Calculated properties

[GGA-PBEsol] HfZr5N6 in C2/m (remark: without LO-TO splitting): top optical phonon = 510 cm-1
[WC] Mg2CdZnO4 in P3m1, neutral Li interstitial, 32-atom cell, from the pure elements (remark: doubtful: it includes the strain energy of another functional's geometry): defect formation energy = -0.88 eV
[HSE] GeSnSiN4 in Cm: calculated band gap = 2.37 eV
[GGA-PBEsol] TiWAl6 in C2/m, Cd_Al (next to 8 Al, 2 Ti and 2 W), on 1 of 18 sublattice sites: substitution energy = 1.04 eV
[optB86b-vdW] HfZrS4 in C2/m, sheet, 2 layers: electron affinity = 5.45 eV
[GGA-PBE] zinc-blende aluminum arsenide in F-43m, neutral Cu_i, 54-atom simulation cell: largest shift of a host atom = 0.081 Å
[r²SCAN] ordered Si0.5Ge0.375Sn0.125 in P1, Ga_Sn, on 1 of 4 sublattice sites: substitution energy = -0.18 eV
[GGA-PBE] sodium bromide in R-3m, neutral V_Br, +1.5% biaxial strain in the (111) plane, 32-atom supercell: calculated widest gap near the Fermi level = 3.486 eV, calculated gap between filled and empty levels = 0.000 eV; vs lab value: undoped NaBr (Fm-3m): band gap = 7.1 eV
[r²SCAN] In3Al2GaN6 in P31m: volume = 13.1 Å³/atom
[LDA] ordered Ga0.5Al0.5P(11-20) in P3m1, 5.8 Å slab: ionization energy = 5.88 eV
[GGA-PBE] InCu3O2(100) in P2, 9.1 Å slab (remark: doubtful): distance between the film's outermost nuclei = 7.573 Å
[GGA-PBEsol] Pb3S2Se in C2/m, Bi substituting for Pb (next to 3 S and 3 Se), 16.7% Bi: lattice constant a = 18.25 Å, lattice constant b = 4.359 Å, lattice constant c = 8.187 Å, mean distance from the doped site to its 6 nearest neighbours = 2.923 Å, change in volume per atom = -0.518 %